First-principles data

S3Sc2 in R-3 was studied in DD-r2SCANH+SOC, where its theoretical energy band gap equals 2.6 eV. As measured, S3Sc2 (Fddd) has a band gap of 2.8 eV. Within PBEsol, Ga2Al2N3As in Cm is found to have a DOS near EF (about ±0.2 eV) of 0.089 states/eV per atom. Within PBEsol, In2O6TiZn in R3 (-4.5% [0001] uniaxial strain) (remark: without LO-TO splitting) is found to have a highest phonon wavenumber at q = 0 (without LO–TO splitting) of 669 1/cm. Within HISS+SOC, Ta2VN3 in Amm2 is found to have a DOS near EF (about ±0.2 eV) of 0.029 states/eV per atom. Within HSEsol, As2Ba3Cd3H3Sb in R3 is found to have a B0 of 45 GPa. Within PET-OMAD-S (machine-learned potential), N3P3Rb2 in Fmmm is found to have an atomic volume of 24 Å3/atom. Ti3GaB4 in Pmmm was studied in PBEsol, where its resistivity ρ at 300 K equals 24 micro-ohm cm. Al2B3N5 in R3m (P = 5 GPa) was studied in GW (G₀W₀@PBEsol), where its theoretical min. direct gap equals 5.140 eV. GeMgSe2 in P-3m1 was studied in optB88-vdW, where its B0 equals 56 GPa. Within r2SCAN, HfO6Zr2 in P-31m is found to have a density of 6.735 g/cm^3, a mean NN distance of 2.105 angstrom, a unit-cell edge length a of 5.368 angstrom, a lattice parameter c of 4.515 angstrom and a mean Zr-site bond distance (CN = 6) of 2.103 angstrom. Ba2CaSb2 in P-3m1 was studied in HSE06 (remark: doubtful: it includes the strain energy of another functional's geometry), where its E_form equals -1.1 eV atom⁻¹. Within r2SCAN, CN2TaW2 in Cm is found to have a density of 15.60 g/cm^3, a mean NN distance of 2.184 angstrom, a unit-cell edge length a of 7.592 angstrom, a length of lattice vector b of 2.910 angstrom, a lattice parameter c of 5.798 angstrom and a β (conventional cell) of 102.0 degrees. Within r2SCAN, chalcopyrite CdSiAs2 in I-42d (-1% biaxial strain in the (100) plane) is found to have an atomic volume of 24 Å3/atom. Within LDA, Se5V2 in P2_1/m (remark: doubtful: it includes the strain energy of another functional's geometry) is found to have an E_form of -0.3 eV atom⁻¹. CdLuNO in Pmma was studied in HSE06, where its theoretical energy band gap equals 1.7 eV. 2H-Se2W in P6_3/mmc (shear strain of +3.6% between the [11-20] and [1-100] directions) was studied in HISS, where its theoretical min. direct gap equals 2.118 eV. In experiments on unstrained Se2W (P63/mmc), the smallest direct gap is 1.62 eV (300 K, piezoreflectance).